At the rVV10 level, NbSnSe3Te in P3m1 shows a density of states within about 0.2 eV of the Fermi energy of 0.653 states/eV per atom.
In experiments on HFeO2 (Cmc21), the volume is 9.31 Å³/atom (diffraction). According to SevenNet-l3i5 (machine-learned potential), HFeO2 in Pnma has a cell volume per atom of 8.9 Å³/atom.
According to PBEsol, a sheet of InS has an E_vac − E_CBM of 4.51 eV.
At the PBEsol level, InGaPAs in I212121 shows a maximum first-shell Ga–neighbour separation r_max of 2.475 Å.
According to PBEsol, Pd2Ni5 in R-3m (spin-polarized, FM) has a magnetization M of 0.57 μB per atom.
At the r²SCAN+rVV10 level, HgBi2 in Fmmm (remark: doubtful: it includes the strain energy of another functional's geometry) shows a formation energy of 0.09 eV per atom.
At the PBE level, ordered Si2.5Ge0.5C2 in I-4 (remark: doubtful) shows a static dielectric constant κ of 12.7.
At the PBE+SOC level, rock-salt InSe in Fm-3m (at 1 GPa) shows a density of states within about 0.2 eV of the Fermi energy of 0.522 states/eV per atom.
According to HSE06@PBE, LiYPCl in R3m (ε_biax = +2.25% in the (0001) plane, all other strains zero) has a computed Eg (direct) of 3.316 eV.
According to PBE, CoPdSi2 in P21 (biaxial ε∥ = -4.5%, (001) plane) has a density of states within about 0.2 eV of the Fermi energy of 0.398 states/eV per atom.
At the PBE level, ZrSiC2 in P3m1 (P3m1 order with 25% unlike pairs) shows a ρ of 4.427 g cm⁻³ and a mean nearest-neighbour (NN) spacing of 1.992 Å.
At the PBE level, In2AlAs2Sb in P3m1 shows a wavenumber of the lowest-lying optical phonon at the Brillouin zone centre (negative if imaginary) of 27.92 cm-1.
At the LDA level, a sheet of GaTe shows an electron effective mass of 0.26 m_e.
At the Tersoff (force field) level, Ge5Si3 in Cm shows a cell volume per atom of 21.6 Å³/atom.
At the MS2 level, Ag3Pt in Pm-3m (biaxial ε∥ = +2.25%, (001) plane) (remark: doubtful) shows a density of states within about 0.2 eV of the Fermi energy of 0.278 states/eV per atom.
At the PBEsol level, ordered CuGa0.5In0.5O2 in P-3m1 (remark: doubtful) shows a direction-averaged hole mass mh (harmonic mean) of 2.925 m_e.
According to PBEsol, La2CoCuSb4 in P-4m2 has a density of states within about 0.2 eV of the Fermi energy of 0.692 states/eV per atom and a spin polarisation near the Fermi level of -30.69 %.
According to PET-OMat-S (machine-learned potential), CsLuC2O6 in C2/c has a cell volume per atom of 15.8 Å³/atom.
Measurements on unstrained AlAs (F-43m) find a volume of 22.67 Å³/atom (diffraction). According to PBEsol, zinc-blende AlAs in F-43m (biaxial ε∥ = -3%, (001) plane) has a cell volume per atom of 22.2 Å³/atom.
At the MACE-MPA-0 (machine-learned potential) level, Sr3O2S in P-3m1 (remark: without LO-TO splitting) shows a top zone-centre optical mode of 372 cm-1.
At the PBE+D3(BJ) level, PbAl2SiO6 in P-3m1 shows a cell volume per atom of 11.5 Å³/atom.
At the PBE level, AuTe2I in Pmma (-3% biaxial strain in the (001) plane) shows a ΔE vs. the undeformed cell of 8.978 meV per atom and an average in-plane stress (tensile positive) of -1.525 GPa.
At the r²SCAN+rVV10 level, Zr6AgGa2 in P-62m (remark: doubtful: it includes the strain energy of another functional's geometry) shows a formation energy of -0.31 eV per atom.
At the PBEsol level, Ni2HgGe in Fm-3m shows a formation energy of 0.03 eV per atom.